{"formula": "Si2GeSn", "sg": "P-4m2", "case": "Bi substituting for Ge, 1 in 8", "xc": "GGA-PBEsol", "lattice constant a [Å]": 4.123, "lattice constant c [Å]": 5.818, "mean distance from the doped site to its 4 nearest neighbours [Å]": 2.710, "change in volume per atom [%]": 2.640}
{"formula": "rhombohedral TiCoO3", "sg": "R-3, No. 148", "experiment": "a = 5.06, c = 13.892 Å (single crystal, 100 K, single-crystal X-ray diffraction), density = 5 g/cm³ (rhombohedral, 298 K)", "xc": "GGA-PBEsol", "lattice constant a [Å]": 4.988, "lattice constant c [Å]": 13.81, "density [g/cm³]": 5.182, "mean distance to the nearest neighbour [Å]": 1.904, "shortest distance between two atoms [Å]": 1.875}
{"formula": "ScIn2GaO6", "sg": "R3", "case": "Sr substituting for Sc, 1 in 4", "xc": "GGA-PBE", "lattice constant a [Å]": 5.453, "lattice constant c [Å]": 14.47, "mean distance from the doped site to its 6 nearest neighbours [Å]": 2.446, "change in volume per atom [%]": 2.360}
{"formula": "tetragonal AlIn2As3", "sg": "I-4m2, No. 119", "case": "selenium substituting for arsenic (next to 2 Al and 2 In), 1 in every 15 substituted", "xc": "r²SCAN", "lattice constant a [Å]": 4.227, "lattice constant c [Å]": 17.98, "mean distance from the doped site to its 4 nearest neighbours [Å]": 2.671, "change in volume per atom [%]": 1.236}
{"formula": "cubic InN", "case": "germanium substituting for indium, 1 in every 16 substituted", "xc": "GGA-PBE", "lattice constant a [Å]": 5.024, "mean distance from the doped site to its 4 nearest neighbours [Å]": 1.934, "change in volume per atom [%]": -1.653}
{"formula": "half-Heusler LuPtBi", "sg": "F-43m", "case": "Ni substituting for Pt, 12.5% Ni", "xc": "GGA-PBEsol", "lattice constant a [Å]": 6.551, "mean distance from the doped site to its 8 nearest neighbours [Å]": 2.785, "change in volume per atom [%]": -1.365}
{"formula": "rhombohedral YGdSb2", "sg": "R-3m, No. 166", "case": "calcium substituting for gadolinium, 1 in every 7 substituted", "xc": "GGA-PBE", "lattice constant a [Å]": 4.420, "lattice constant c [Å]": 21.64, "mean distance from the doped site to its 6 nearest neighbours [Å]": 3.173, "change in volume per atom [%]": 0.564}
{"formula": "monoclinic Ga6P5As", "sg": "Pm, No. 6", "case": "lead substituting for gallium (site 3 of 6), 1 in every 12 substituted", "xc": "GGA-PBE", "lattice constant a [Å]": 6.895, "lattice constant b [Å]": 3.974, "lattice constant c [Å]": 9.714, "mean distance from the doped site to its 4 nearest neighbours [Å]": 2.664, "change in volume per atom [%]": 4.168}
{"formula": "monoclinic Hg12S11I", "sg": "C2, No. 5", "xc": "GGA-PBE", "lattice constant a [Å]": 15.95, "lattice constant b [Å]": 8.749, "lattice constant c [Å]": 9.949}
{"formula": "orthorhombic W2C", "experiment": "a = 4.719, b = 6.017, c = 5.181 Å (single crystal, single-crystal X-ray diffraction, on the paper's own axes); W2C (hexagonal): density = 17.34 g/cm³ (theoretical density)", "xc": "GGA-PBEsol", "lattice constant a [Å]": 4.713, "lattice constant b [Å]": 6.043, "lattice constant c [Å]": 5.182, "density [g/cm³]": 17.09, "mean distance to the nearest neighbour [Å]": 2.097, "shortest distance between two atoms [Å]": 2.097}
{"formula": "hexagonal TaSe2", "sg": "P6_3/mmc, No. 194", "experiment": "a = 3.43, c = 12.71 Å (powder X-ray diffraction), density = 8.669 g/cm³ (2H)", "xc": "PBE+D3(BJ)", "lattice constant a [Å]": 3.423, "lattice constant c [Å]": 12.70, "density [g/cm³]": 8.731, "mean distance to the nearest neighbour [Å]": 2.595, "mean spacing of the layers [Å]": 6.350}
{"formula": "monoclinic Nb3TaO8", "sg": "C2/m, No. 12", "xc": "GGA-PBE", "lattice constant a [Å]": 9.937, "lattice constant b [Å]": 5.830, "lattice constant c [Å]": 4.964, "density [g/cm³]": 6.787, "mean distance to the nearest neighbour [Å]": 2.028, "β of the conventional cell [°]": 90.06}